First-principles data

BEEF-vdW gives the (1 0 0) tetragonal Mg5Ga4Al4 surface (I4/m) (thickness t = 7.7 Å) a work function of 3.97 eV. r²SCAN predicts that monoclinic CuGeSiP3 (Cm) has a density of states within about 0.2 eV of the Fermi level of 0.046 states/eV per atom. PBEsol+DMFT predicts that rhombohedral MnS2 (R-3m) has a largest lasting moment of a d shell in the paramagnet of 2.951 μB and a largest instantaneous moment of a d shell of 3.217 μB. r²SCAN gives the neutral point defect As_Y in tetragonal YZrAs (I4/mmm) (30-atom supercell, referenced to the pure elements) a defect formation energy of 2.75 eV. rVV10 predicts that a thin (100)-oriented layer of Pb2SnS3 (~8 Å slab cut parallel to {110} of the cubic parent structure, with Hg occupying the outermost Pb sites) has a mean distance to the nearest neighbour of 2.703 Å, a height between the outermost atoms of 7.014 Å and a distance from a replaced site to the nearest atom of the rest of the film of 2.662 Å. r²SCAN predicts that tetragonal KLiZnTe2 (I-4m2) has an energy of formation of -1.01 eV/atom. GGA-PBEsol gives hexagonal ordered Ta0.5Nb0.5N (P-62m) an elastic constant C33 of 836.6 GPa, an elastic constant C44 of 245.1 GPa, a Poisson's ratio (Hill average) of 0.218, a longitudinal speed of sound in a polycrystal of 7.580 km/s, a transverse speed of sound in a polycrystal of 4.554 km/s and an elastic Debye temperature of 681.7 K. LDA gives the (0 0 1) tetragonal HfNbAg surface (P4/nmm) (thickness t = 9.6 Å) a work function of 4.17 eV. LDA gives Nb2AlC MAX phase (P63/mmc) a density of states within about 0.4 eV of the Fermi level of 0.380 states/eV per atom. HSE predicts that monoclinic Hf2Nb2CN2 (C2) has a density of states within about 0.4 eV of the Fermi level of 0.304 states/eV per atom. LDA gives orthorhombic Ag2MnSbSe4 (Pmn21) (remark: doubtful: it includes the strain energy of another functional's geometry) an energy of formation of 0.05 eV/atom. MACE-MPA-0 (machine-learned potential) predicts that the point defect Sb_Al (site 3 of 3) in orthorhombic RuAl6 (Cmcm) (1 out of 24) has a substitution energy of 1.30 eV. MACE-MPA-0 (machine-learned potential) predicts that triclinic Ni3Sn4 (P-1) has a volume of 18.3 Å³/atom. Experimentally, Ni3Sn4 (C2/m) has a volume of 17.86 Å³/atom (diffraction). vdW-DF2 gives the neutral point defect V_O (6-fold site) in tetragonal Sr2MgRhO6 (I4/m) (30-atom supercell) (remark: not the ground state) a density of states within about 0.4 eV of the Fermi level of 0.565 states/eV per atom, a spin polarisation near the Fermi level of -10.58 %, a net spin moment of the cell of 2.7 μB and a largest spin moment on one atom of 1.068 μB. GGA-PBEsol gives the point defect Cu_Fe (8-fold site) in eta-Fe5Si3 (1 out of 20) a density of states within about 0.4 eV of the Fermi level of 0.901 states/eV per atom, a spin polarisation near the Fermi level of -29.82 %, a net spin moment of the cell of 25.72 μB and a largest spin moment on one atom of 1.649 μB. r²SCAN gives tetragonal CoPd4Al5 (P4/mmm) an elastic constant C13 of 144.3 GPa, an elastic constant C33 of 225.2 GPa, an elastic constant C44 of 98.42 GPa, a largest spin moment on one atom of 1.001 μB, a Poisson's ratio (Hill average) of 0.319 and a longitudinal speed of sound in a polycrystal of 5.944 km/s. r²SCAN gives the (0 1 0) orthorhombic ordered Hg0.2Zn0.8Te surface (Imm2) (thickness t = 10.9 Å) a surface energy of 0.31 J/m2. LDA predicts that orthorhombic HfTa2TiSi2 (Pmc21) has a calculated band gap of 0.00 eV. optB88-vdW predicts that the (11-20) trigonal Al4N3P surface (P3m1) (thickness t = 8.2 Å) has an electron affinity of 3.60 eV. GGA-PBEsol gives In substituting for Ir in IrCo3Ag3Cu (P-4m2) (1 in 4) a substitution energy of -1.16 eV. HSE predicts that the (1 1 0) CsCl-type GdAl surface (thickness t = 7.6 Å) (remark: doubtful: it includes the strain energy of another functional's geometry) has a surface energy of 1.09 J/m2. HISS+SOC predicts that a thin (110)-oriented layer of Sc3AuAl2 (thickness of about 10 Å, with substitution of the outermost Al by Zn) has a calculated band gap of 0.00 eV. HSE gives YIr3AlB (P63/mmc) an energy of formation of -0.71 eV/atom. HISS gives a two-dimensional (2D) nanosheet of ordered WS1.5Te0.5 a calculated widest gap near the Fermi level of 2.140 eV and a calculated gap between filled and empty levels of 2.140 eV. MACE-MPA-0 (machine-learned potential) predicts that hexagonal La2O3 (P-3m1) has a bulk modulus of 106 GPa. Experimentally, it has a bulk modulus of 102 GPa (powder, high-pressure X-ray diffraction). MACE-MPA-0 (machine-learned potential) predicts that the (11-20) surface of Mg2LaZn2Sn2 (R-3m) (9.4 Å film) has a surface energy of 0.53 J/m2. HSE predicts that the (001) surface of Co3Pt4Ni2 (C2/m) (15.0 Å film) (remark: doubtful: it includes the strain energy of another functional's geometry) has a surface energy of 1.78 J/m2. HSE12s gives tetragonal IrRh4Al5 (P4/mmm) a density of states within about 0.4 eV of the Fermi level of 0.215 states/eV per atom. BEEF-vdW predicts that Mn substituting for Co in LaCoC2 (Cc) (1 in 8) has a substitution energy of 0.56 eV. PET-OMat-S (machine-learned potential) predicts that tetragonal BeNa2SiSe4 (I-4) has a highest zone-centre vibration of the computed cell of 476.5 cm⁻¹. vdW-DF3-opt1 gives the (0 1 0) orthorhombic MgPd6Zn5 surface (Cmmm) (thickness t = 18.4 Å) a calculated band gap of 0.00 eV. EAM (force field) gives orthorhombic Pd5AgAu2 (Cmmm) a volume of 15.5 Å³/atom.